Calculations on BiBr (space group P-1) with r2SCAN+D3(BJ) yield a calculated widest gap near the Fermi level of 0.748 eV and a calculated gap between filled and empty levels of 0.748 eV. When BiBr (C2/m) is measured, the band gap is 0.26 eV (4.2 K, scanning tunnelling spectroscopy away from step edges).

Calculations on the point defect S_O (next to 2 B) in YBO₂Se (space group Cmc2₁, no. 36) (1 out of 12) with GGA-PBEsol yield a calculated widest gap near the Fermi level of 2.270 eV and a calculated gap between filled and empty levels of 2.270 eV. Experimentally, undoped YBO2Se (Cmc21) has a band gap of 3.45 eV (optical).

Calculations on the neutral point defect Liᵢ in NbZr₂LaO₈ (space group I-4, no. 82) (24-atom simulation cell) with r2SCAN meta-GGA yield a calculated widest gap near the Fermi level of 3.340 eV and a calculated gap between filled and empty levels of 0.000 eV.

With HSE06 hybrid DFT, we obtain for a neutral Se-on-Te antisite (site 1 of 3) in Pb2Sn2SeTe3 (space group P1) (32-atom cell) a calculated widest gap near the Fermi level of 0.539 eV and a calculated gap between filled and empty levels of 0.539 eV.

With HSE06 hybrid DFT, we obtain for a neutral O vacancy in MgMnTeO6 (space group P312) (27-atom cell) (remark: not the ground state) a calculated widest gap near the Fermi level of 1.655 eV, a calculated gap between filled and empty levels of 1.655 eV, a net spin moment of the cell of 9 μB and a largest spin moment on one atom of 3.027 μB.

Calculations on the point defect Si_N (next to 2 Ge and 1 Hf) in HfGeN₂O (space group Cm, no. 8) (1 out of 14) with HSE06 hybrid DFT yield a calculated widest gap near the Fermi level of 1.902 eV, a calculated gap between filled and empty levels of 1.902 eV, a net spin moment of the cell of 1 μB and a largest spin moment on one atom of 0.352 μB.

With r2SCAN+D3(BJ), we obtain for Se substituting for Sn in chalcopyrite ZnSnP2 (space group I-42d) (1 in 10) a calculated widest gap near the Fermi level of 0.934 eV and a calculated gap between filled and empty levels of 0.934 eV. When undoped ZnSnP2 (I-42d) is measured, the band gap is 1.66 eV (298 K, direct).

With HSE06 hybrid DFT, we obtain for the point defect Ga_Al (site 3 of 7) in Al₇P₂AsSb₄ (space group R3m, no. 160) (1 out of 28) a calculated widest gap near the Fermi level of 1.038 eV and a calculated gap between filled and empty levels of 1.038 eV.

Calculations on the point defect Pt_Rh in a sheet of AlRhCl₆ (1 out of 4) with HSEsol yield a calculated widest gap near the Fermi level of 2.045 eV, a calculated gap between filled and empty levels of 2.045 eV, a net spin moment of the cell of 1 μB and a largest spin moment on one atom of 0.547 μB.

With r2SCAN+D3(BJ), we obtain for the point defect Cl_S (next to 2 Pd and 1 Pt) in PdPtS₄ (space group C2/m, no. 12) (1 out of 24) a calculated widest gap near the Fermi level of 0.453 eV and a calculated gap between filled and empty levels of 0.133 eV.

Calculations on the neutral point defect V_Mg in Zn₂CdMgO₄ (space group Pmm2, no. 25) (32-atom simulation cell) with HSE06 hybrid DFT yield a calculated widest gap near the Fermi level of 1.250 eV, a net spin moment of the cell of 2 μB and a largest spin moment on one atom of 0.644 μB.

With HSE06 hybrid DFT, we obtain for the neutral point defect Zn_Te (site 4 of 5) in Zn₃Cd₂Te₅ (space group R3m, no. 160) (40-atom simulation cell) a calculated widest gap near the Fermi level of 0.395 eV and a calculated gap between filled and empty levels of 0.000 eV. Measurements on Cd0.4Zn0.6Te (alloy, zincblende, F-43m) find an optical gap of 1.7 eV (film, direct, thermally evaporated, annealed at 400 C in Ar, UV-VIS-NIR spectroscopy).

Calculations on the point defect Te_Se (next to 1 Cu and 1 Nb) in NbCu₂KSe₄ (space group Pm, no. 6) (1 out of 16) with HSE06 hybrid DFT yield a calculated widest gap near the Fermi level of 2.270 eV and a calculated gap between filled and empty levels of 2.270 eV.

With HISS, we obtain for an isolated sheet of In₂SSe₂ a calculated widest gap near the Fermi level of 2.827 eV and a calculated gap between filled and empty levels of 2.827 eV.

With HSE06 hybrid DFT, we obtain for the point defect Te_S in InS (space group Pnnm, no. 58) (1 out of 16) a calculated widest gap near the Fermi level of 2.103 eV and a calculated gap between filled and empty levels of 2.103 eV. In the lab, undoped InS (orthorhombic, Pnnm) shows a band gap of 1.9 eV.

Calculations on the point defect As_Sb in GaPt₂Zr₂Sb (space group Fdd2, no. 43) (1 out of 4) with B3PW91 yield a calculated widest gap near the Fermi level of 1.871 eV and a calculated gap between filled and empty levels of 1.871 eV.

With HSE06 hybrid DFT, we obtain for the point defect Zr_Lu (site 3 of 4) in Lu₄Sr₃O₉ (space group R3, no. 146) (1 out of 8) a calculated widest gap near the Fermi level of 3.664 eV, a calculated gap between filled and empty levels of 0.991 eV, a net spin moment of the cell of 1 μB and a largest spin moment on one atom of 0.059 μB.

With HISS, we obtain for the point defect S_Br in a sheet of RhBr₃ (1 out of 24) a calculated widest gap near the Fermi level of 2.645 eV, a calculated gap between filled and empty levels of 2.645 eV, a net spin moment of the cell of 1 μB and a largest spin moment on one atom of 0.564 μB.

With r2SCAN meta-GGA, we obtain for the neutral point defect V_Cd (site 2 of 7) in HgCd₇S₄Se₄ (space group P1, no. 1) (32-atom simulation cell) a calculated widest gap near the Fermi level of 1.166 eV and a calculated gap between filled and empty levels of 0.000 eV.

With HSEsol, we obtain for Nb₂Cu₄K₂TeSe₇ (space group P1, no. 1) (dopant pair: middle) a calculated widest gap near the Fermi level of 2.207 eV and a calculated gap between filled and empty levels of 2.207 eV.

Calculations on the point defect Li_Cu in delafossite CuYO₂ (space group R-3m, no. 166) (1 out of 13) with HSE06 hybrid DFT yield a calculated widest gap near the Fermi level of 4.188 eV and a calculated gap between filled and empty levels of 4.188 eV. Measurements on undoped CuYO2 (phase not stated) find an optical gap of 3.5 eV.

Calculations on the neutral point defect V_S (site 1 of 3) in a sheet of Hf₂S₃Te (36-atom simulation cell) with HSE06 hybrid DFT yield a calculated widest gap near the Fermi level of 0.699 eV and a calculated gap between filled and empty levels of 0.000 eV.

With r2SCAN meta-GGA, we obtain for the neutral point defect V_As (site 2 of 4) in GaInPAs (space group R3m, no. 160) (48-atom simulation cell) (remark: doubtful: the moment doesn't fit the electron count, so bands are partly filled on this k-mesh) a calculated widest gap near the Fermi level of 0.226 eV and a calculated gap between filled and empty levels of 0.000 eV.

Calculations on zinc-blende AlSb with HSE06 hybrid DFT yield a calculated widest gap near the Fermi level of 1.773 eV and a calculated gap between filled and empty levels of 1.773 eV. Experiment gives AlSb (F-43m) a band gap of 1.62 eV (300 K).

With evGW0@PBEsol, we obtain for a neutral Te vacancy in Zn4Se3Te (space group Pmm2) (32-atom cell) a calculated widest gap near the Fermi level of 2.545 eV and a calculated gap between filled and empty levels of 2.545 eV.

With GGA-PBEsol, we obtain for CsScMo2O8 (space group P-3m1) a calculated widest gap near the Fermi level of 3.671 eV and a calculated gap between filled and empty levels of 3.671 eV.

With HSE03, we obtain for geikielite (TiMgO₃) (space group R-3, no. 148) a calculated widest gap near the Fermi level of 5.099 eV and a calculated gap between filled and empty levels of 5.099 eV. As measured, it has a band gap of 3.7 eV (geikielite).

With HSE06 hybrid DFT, we obtain for the point defect Ag_Hg (site 3 of 3) in ZnHg₃CdS₅ (space group Cm, no. 8) (1 out of 9) a calculated widest gap near the Fermi level of 0.899 eV and a calculated gap between filled and empty levels of 0.000 eV.

With HSE06 hybrid DFT, we obtain for CdZn2S3 (space group P63mc) a calculated widest gap near the Fermi level of 2.674 eV and a calculated gap between filled and empty levels of 2.674 eV.

Calculations on ZrHf₃O₈ (space group Pm, no. 6) with GW (G0W0@r2SCAN) yield a calculated widest gap near the Fermi level of 4.643 eV and a calculated gap between filled and empty levels of 4.643 eV.

With HSE06 hybrid DFT, we obtain for the point defect Cd_Hg (site 2 of 5) in ZnHg₅S₆ (space group P3m1, no. 156) (1 out of 20) a calculated widest gap near the Fermi level of 0.704 eV and a calculated gap between filled and empty levels of 0.704 eV.

Calculations on the point defect Hg_Tl in TlBr (space group P6₃/mmc, no. 194) (1 out of 18) with HSE06 hybrid DFT yield a calculated widest gap near the Fermi level of 1.205 eV, a calculated gap between filled and empty levels of 0.950 eV, a net spin moment of the cell of 1 μB and a largest spin moment on one atom of 0.395 μB. In the lab, undoped TlBr (Pm-3m) shows a band gap of 2.7 eV.